{"formula": "Ag3SbSe2S2", "sg": "C2, #5", "xc": "r2SCAN+rVV10", "volume [Å³/atom]": 24.3}
{"formula": "Zr3Ni3Sb4", "sg": "I-43d", "case": "no spin", "xc": "r2SCAN", "volume [Å³/atom]": 18.8, "observed": "Zr3Ni3Sb4 (I-43d): volume 18.60 Å³/atom (295 K, diffraction)"}
{"formula": "Mg3MnS4", "sg": "P-43m, #215", "xc": "HSE06", "volume [Å³/atom]": 22.6}
{"formula": "SrCa3Mg4Si8O24", "sg": "P2, #3", "xc": "r2SCAN", "volume [Å³/atom]": 11.1}
{"formula": "Mn5Ga", "sg": "Cmmm, #65", "xc": "r2SCAN", "volume [Å³/atom]": 14.7}
{"formula": "Cd3ZnTe4", "sg": "I-42m, #121", "xc": "HSE06+D3", "volume [Å³/atom]": 31.9}
{"formula": "Mn5Al", "sg": "Cmmm, #65", "xc": "r2SCAN", "volume [Å³/atom]": 13.8}
{"formula": "LaCuGa3", "sg": "I4mm, #107", "xc": "r2SCAN", "volume [Å³/atom]": 19.1, "observed": "volume 19.17 Å³/atom (293 K, diffraction)"}
{"formula": "Pb2ZrTiO6", "sg": "P4mm", "xc": "r2SCAN", "volume [Å³/atom]": 13.8}
{"formula": "Y4MgS7", "sg": "Cm, #8", "xc": "r2SCAN+rVV10", "volume [Å³/atom]": 21.9}
{"formula": "Nd3CoGe2", "sg": "Pnma, #62", "xc": "r2SCAN", "volume [Å³/atom]": 24.6}
{"formula": "SrH(OH)", "sg": "P4/nmm, #129", "xc": "r2SCAN", "volume [Å³/atom]": 11.4}
{"formula": "RaCoF6", "sg": "R-3m", "xc": "r2SCAN+U", "volume [Å³/atom]": 14.3}
{"formula": "NbV3O8", "sg": "Cmmm", "xc": "HSE06", "volume [Å³/atom]": 10.3}
{"formula": "MgHgTe2", "sg": "I-42d, #122", "xc": "r2SCAN+rVV10", "volume [Å³/atom]": 34.0}
{"formula": "Ti5In2Sb", "sg": "I4/mcm", "xc": "r2SCAN+rVV10", "volume [Å³/atom]": 19.0}
{"formula": "L12 Fe3Ga", "xc": "r2SCAN", "volume [Å³/atom]": 12.1, "observed": "volume 12.67 Å³/atom (diffraction)"}
{"formula": "TiFePt2", "sg": "P4/mmm, #123", "xc": "r2SCAN", "volume [Å³/atom]": 14.4}
{"formula": "Rb6Si2O7", "sg": "P21/c, #14", "xc": "r2SCAN", "volume [Å³/atom]": 19.1, "observed": "volume 18.53 Å³/atom (diffraction)"}
{"formula": "Sc3Ni4Si4", "sg": "Immm, #71", "xc": "r2SCAN", "volume [Å³/atom]": 14.1}
{"formula": "GaAsSe", "sg": "Pnma, #62", "xc": "r2SCAN+rVV10", "volume [Å³/atom]": 24.6}
{"formula": "Hf6NiBi2", "sg": "P-62m, #189", "xc": "r2SCAN", "volume [Å³/atom]": 21.3}
{"formula": "B2 ScCo", "xc": "r2SCAN", "volume [Å³/atom]": 15.4, "observed": "volume 15.55 Å³/atom (diffraction)"}
{"formula": "TlAuS2", "sg": "P4/mbm, #127", "xc": "r2SCAN", "volume [Å³/atom]": 25.2}
{"formula": "Ti3Te2", "sg": "I4/mmm, #139", "xc": "r2SCAN", "volume [Å³/atom]": 22.9}
{"formula": "strontium indate (SrIn2O4)", "sg": "Fd-3m, #227", "xc": "r2SCAN+rVV10", "volume [Å³/atom]": 15.0, "observed": "SrIn2O4 (Pnma): volume 13.10 Å³/atom (diffraction)"}
{"formula": "GdZnGaGe2", "sg": "P3m1, #156", "xc": "r2SCAN", "volume [Å³/atom]": 20.8}
{"formula": "Mn6FeCo5", "sg": "Immm, #71", "xc": "r2SCAN", "volume [Å³/atom]": 11.8}
{"formula": "Ba2Bi2O5", "sg": "P21/c, #14", "xc": "r2SCAN", "volume [Å³/atom]": 18.9}
{"formula": "Cu2WO5", "sg": "C2/m", "xc": "HSE06", "volume [Å³/atom]": 13.9}
{"formula": "K3B6O10Br", "sg": "R3m, #160", "xc": "r2SCAN+rVV10", "volume [Å³/atom]": 12.8, "observed": "volume 13.08 Å³/atom (293 K, diffraction)"}
{"formula": "Ti4SnSb", "sg": "P-6m2, #187", "xc": "r2SCAN", "volume [Å³/atom]": 18.2}